Simulation summary

Calculations on Zr3As4 [I-43d] with r2SCAN meta-GGA yield a lattice constant a of 8.166 Å, a density of 6.994 g/cm³ and a mean distance to the nearest neighbour of 2.788 Å.

With r²SCAN+D3(BJ), we obtain for Ti2TaS5Se [#156] (1.5 GPa) a lattice constant a of 3.390 Å, a lattice constant c of 17.05 Å, a density of 5.048 g/cm³, a mean distance to the nearest neighbour of 2.438 Å, a shortest distance from Ti to its first shell of neighbours of 2.405 Å and a longest distance from Ti to its first shell of neighbours of 2.416 Å.

Calculations on Ti2Se3 (titanium selenide) [#167] (biaxially strained by +0.5% in the (0001) plane) with r2SCAN meta-GGA yield a lattice constant a of 6.427 Å, a lattice constant c of 17.49 Å, a density of 5.297 g/cm³, a mean distance to the nearest neighbour of 2.551 Å, a shortest distance from Ti to its first shell of neighbours of 2.551 Å and a longest distance from Ti to its first shell of neighbours of 2.790 Å.

With r2SCAN meta-GGA, we obtain for MgTi2O5 [Cmcm] a lattice constant a of 3.702 Å, a lattice constant b of 9.999 Å, a lattice constant c of 11.33 Å, a density of 3.169 g/cm³ and a mean distance to the nearest neighbour of 1.820 Å. Measurements on it find a = 3.745, b = 9.749, c = 9.991 Å (powder XRD, on the paper's own axes) and a density of 3.58 g/cm³.

Calculations on Y2CN2O2 [#194] (uniaxially strained by +0.75% along [0001]) with r2SCAN meta-GGA yield a lattice constant a of 3.699 Å, a lattice constant c of 16.49 Å, a density of 4.247 g/cm³, a mean distance to the nearest neighbour of 1.796 Å, a shortest distance from O to its first shell of neighbours of 2.222 Å and a longest distance from O to its first shell of neighbours of 2.313 Å.

With r2SCAN meta-GGA, we obtain for the Sc-Ag-Ga compound ScAgGa [#187] (uniaxially strained by +0.75% along [1-100]) a lattice constant a of 4.488 Å, a lattice constant c of 3.188 Å, a density of 6.679 g/cm³, a mean distance to the nearest neighbour of 2.731 Å, a shortest distance from Ga to its first shell of neighbours of 2.581 Å and a longest distance from Ga to its first shell of neighbours of 2.591 Å.

With r2SCAN meta-GGA, we obtain for Sr2OBrI [C2/m] a lattice constant a of 15.83 Å, a lattice constant b of 4.410 Å, a lattice constant c of 9.655 Å, a density of 3.972 g/cm³, a mean distance to the nearest neighbour of 2.662 Å and a β of the conventional cell of 98.92 °.

Calculations on VNbMoP3 (vanadium niobium molybdenum phosphide) [#146] (biaxially strained by +0.8% in the (0001) plane) with r2SCAN meta-GGA yield a lattice constant a of 5.663 Å, a lattice constant c of 9.566 Å, a density of 6.238 g/cm³, a mean distance to the nearest neighbour of 2.450 Å, a shortest distance from Nb to its first shell of neighbours of 2.476 Å and a longest distance from Nb to its first shell of neighbours of 2.499 Å.